Simulation summary

1. Ca2Au6In (space group Fm-3m): GGA-PBEsol calculated band gap 0.00 eV
2. C6H11F6N2P (space group P21/c): HSE06+D3(BJ) calculated band gap 6.21 eV
3. Fe2In3 (space group P-3m1, no. 164), biaxial ε∥ = +2%, (0001) plane: PBEsol+SOC calculated band gap 0.00 eV
4. InSbF6 (space group C2/m, no. 12), +3% uniaxial deformation along [100], cell otherwise fixed: HSE calculated band gap 4.05 eV
5. MnZn2 (space group P4/mmm, no. 123): PBEsol+DMFT (remark: not the ground state) calculated band gap 0.00 eV
6. scheelite-type BaMoO4 (space group I41/a, no. 88), biaxial ε∥ = +3%, (001) plane: HSE calculated band gap 5.66 eV [expt.: unstrained BaMoO4 (I41/a): band gap 4.43 eV (Urbach fit of absorption edge)]
7. Sr5CaO6 (space group C2/m, no. 12): HSE calculated band gap 4.82 eV
8. TiPt2S3Se3 (space group P3m1), on the lattice of ZrPt2S3Se3: rev-vdW-DF2 calculated band gap 0.00 eV
9. C2H7N3O2 (space group P-1, no. 2), pressure: 4 GPa: r2SCAN+D4 calculated band gap 3.81 eV
10. Hf2SnS4Te2 (space group P3m1, no. 156), biaxial ε∥ = -2.4%, (0001) plane: LDA calculated band gap 0.00 eV
11. C3H9ISn (space group P21/m, no. 11), pressure: 3 GPa: HSE06+D3(BJ) calculated band gap 4.42 eV
12. Ge2N2O (space group Cmc21), +0.75% uniaxial strain along [100]: HSE calculated band gap 4.47 eV
13. Ti2FeRuCo2Al2 (space group P-4m2): LDA calculated band gap 0.00 eV
14. C8H16N2O8S2 (space group P-1, no. 2), uniaxially strained by -1.5% along [001]: HSE06+D3 calculated band gap 4.77 eV
15. Hf2NiSi3 (space group Fmmm, no. 69): GGA-PBEsol calculated band gap 0.00 eV
16. rhombohedral S (space group R-3): r²SCAN calculated band gap 2.50 eV [expt.: S (Fddd): band gap 2.6 eV (300 K)]